Simulation summary

ZnIn₂ (I4/mcm) ([001] axis strained uniaxially by +2.4%) was studied in GGA-PBE, where its unit cell dimension a equals 6.986 angstrom, its unit cell dimension c equals 5.710 angstrom, its ρ_calc equals 7.031 g cm⁻³, its average nearest-neighbor distance equals 2.950 angstrom, its minimum distance from In to its nearest neighbors equals 2.997 angstrom and its longest In bond length in the first coordination shell equals 3.726 angstrom.

Within GGA-PBE, InGaO₃ (R32) (biaxial ε∥ = -1.2%, (0001) plane) is found to have a unit cell dimension a of 5.281 angstrom, a unit cell dimension c of 14.28 angstrom, a ρ_calc of 6.721 g cm⁻³, an average nearest-neighbor distance of 2.047 angstrom, a minimum distance from O to its nearest neighbors of 1.994 angstrom and a longest O bond length in the first coordination shell of 2.103 angstrom.

Experimentally, CsCdF3 (Pm-3m) has a = 4.47 Å and a density of 5.639 g/cm³ (perovskite (cubic), 298 K, X-ray). cubic perovskite CsCdF₃ was studied in GGA-PBEsol, where its unit cell dimension a equals 4.457 angstrom, its ρ_calc equals 5.669 g cm⁻³, its average nearest-neighbor distance equals 2.413 angstrom, its minimum distance from Cs to its nearest neighbors equals 3.152 angstrom and its longest Cs bond length in the first coordination shell equals 3.152 angstrom.

Within GGA-PBE, Pb₂HfRuO₆ (P4/mmm) is found to have a unit cell dimension a of 4.084 angstrom, a unit cell dimension c of 8.153 angstrom, a ρ_calc of 9.647 g cm⁻³, an average nearest-neighbor distance of 2.182 angstrom, a minimum distance from Ru to its nearest neighbors of 1.982 angstrom and a longest Ru bond length in the first coordination shell of 2.042 angstrom.

In experiments on unstrained ZnGeAs2 (chalcopyrite, I-42d), a = 5.672, c = 11.153 Å (298 K) and the density is 5.327 g/cm³ (X-ray). chalcopyrite ZnGeAs2 (I-42d) (-1% biaxial strain in the (110) plane) was studied in GGA-PBEsol, where its unit cell dimension a equals 5.652 angstrom, its unit cell dimension c equals 11.08 angstrom, its ρ_calc equals 5.402 g cm⁻³, its average nearest-neighbor distance equals 2.424 angstrom, its minimum distance from As to its nearest neighbors equals 2.422 angstrom and its longest As bond length in the first coordination shell equals 2.440 angstrom.

In₂AuCl₃ (P3̄m1) (external pressure of 1.5 GPa) was studied in GGA-PBEsol, where its unit cell dimension a equals 4.181 angstrom, its ρ_calc equals 5.862 g cm⁻³, its average nearest-neighbor distance equals 2.884 angstrom, its minimum distance from In to its nearest neighbors equals 3.030 angstrom, its longest In bond length in the first coordination shell equals 3.064 angstrom and its relative change in volume ΔV/V0 equals -3.818 %.

Within r²SCAN, In₅PAs₄ (Cm) (biaxial ε∥ = -1.5%, (001) plane) is found to have a unit cell dimension a of 14.02 angstrom, a cell length b of 4.229 angstrom, a unit cell dimension c of 10.53 angstrom, a ρ_calc of 5.471 g cm⁻³, an average nearest-neighbor distance of 2.595 angstrom and a minimum distance from As to its nearest neighbors of 2.619 angstrom.

In experiments on WTe2 (Pmn21), a = 3.496, b = 6.282, c = 14.073 Å (orthorhombic Td, earlier experimental lattice parameter, on the paper's own axes) and the density is 9.43 g/cm³ (orthorhombic, 298 K). orthorhombic WTe₂ was studied in PBE+D3(BJ), where its unit cell dimension a equals 3.489 angstrom, its cell length b equals 6.268 angstrom, its unit cell dimension c equals 13.56 angstrom, its ρ_calc equals 9.831 g cm⁻³ and its average nearest-neighbor distance equals 2.747 angstrom.

In the lab, KPO3 (phase not stated) at ambient pressure shows a density of 2.39 g/cm³. KPO3 (R3m) (at 2 GPa) was studied in GGA-PBEsol, where its unit cell dimension a equals 5.677 angstrom, its unit cell dimension c equals 8.127 angstrom, its ρ_calc equals 2.593 g cm⁻³, its average nearest-neighbor distance equals 1.722 angstrom and its mean bond length between the P site and its 6 nearest neighbours equals 2.335 angstrom.

Ru3Co (Imm2) (-3% uniaxial strain along [010]) was studied in GGA-PBEsol, where its unit cell dimension a equals 2.687 angstrom, its cell length b equals 8.066 angstrom, its unit cell dimension c equals 4.582 angstrom, its ρ_calc equals 12.11 g cm⁻³, its average nearest-neighbor distance equals 2.518 angstrom and its minimum distance from Co to its nearest neighbors equals 2.514 angstrom.

In the lab, NiMn (β, cubic, Pm-3m) at ambient pressure shows a = 2.97 Å (powder, precipitate isolated from aged Fe-Ni-Mn martensite, X-ray diffraction). B2 NiMn (Pm-3m) (at 5 GPa) was studied in GGA-PBEsol, where its unit cell dimension a equals 2.844 angstrom, its ρ_calc equals 8.201 g cm⁻³, its average nearest-neighbor distance equals 2.463 angstrom, its minimum distance from Mn to its nearest neighbors equals 2.463 angstrom, its longest Mn bond length in the first coordination shell equals 2.463 angstrom and its relative change in volume ΔV/V0 equals -2.724 %.

Measurements on CuP2BiSe6 (P-31c) find a = 6.541, c = 13.263 Å (single crystal, 293 K, single-crystal X-ray diffraction). CuP₂BiSe₆ (P3̄1c) was studied in PBE+D3(BJ), where its unit cell dimension a equals 6.521 angstrom, its unit cell dimension c equals 12.93 angstrom, its ρ_calc equals 5.640 g cm⁻³, its average nearest-neighbor distance equals 2.333 angstrom, its minimum distance from P to its nearest neighbors equals 2.214 angstrom and its longest P bond length in the first coordination shell equals 2.268 angstrom.

Within GGA-PBE, GaBP2 (R3m) (-0.8% biaxial strain in the (0001) plane) is found to have a unit cell dimension a of 3.517 angstrom, a unit cell dimension c of 17.78 angstrom, a ρ_calc of 3.727 g cm⁻³, an average nearest-neighbor distance of 2.078 angstrom, a minimum distance from Ga to its nearest neighbors of 2.260 angstrom and a longest Ga bond length in the first coordination shell of 2.358 angstrom.

Measurements on Sr3Fe2O5 (Immm) find a = 3.517, b = 3.954, c = 20.917 Å (synchrotron powder X-ray diffraction, on the paper's own axes). Sr₃Fe₂O₅ (Immm) (biaxial ε∥ = -1%, (001) plane) was studied in GGA-PBEsol, where its unit cell dimension a equals 3.511 angstrom, its cell length b equals 3.747 angstrom, its unit cell dimension c equals 20.13 angstrom, its ρ_calc equals 5.698 g cm⁻³, its average nearest-neighbor distance equals 2.085 angstrom and its minimum distance from Fe to its nearest neighbors equals 1.874 angstrom.

Within rev-vdW-DF2, GeReSe₄ (P3m1) (external pressure of 0.5 GPa) is found to have a unit cell dimension a of 3.556 angstrom, a unit cell dimension c of 11.74 angstrom, a ρ_calc of 7.427 g cm⁻³, an average nearest-neighbor distance of 2.553 angstrom and a mean bond length between the Ge site and its 6 nearest neighbours of 2.561 angstrom.

Ga₂ScInO₆ (R3) was studied in GGA-PBEsol, where its unit cell dimension a equals 5.186 angstrom, its unit cell dimension c equals 14.02 angstrom, its ρ_calc equals 6.030 g cm⁻³, its average nearest-neighbor distance equals 1.976 angstrom, its minimum distance from Ga to its nearest neighbors equals 1.947 angstrom and its longest Ga bond length in the first coordination shell equals 2.070 angstrom.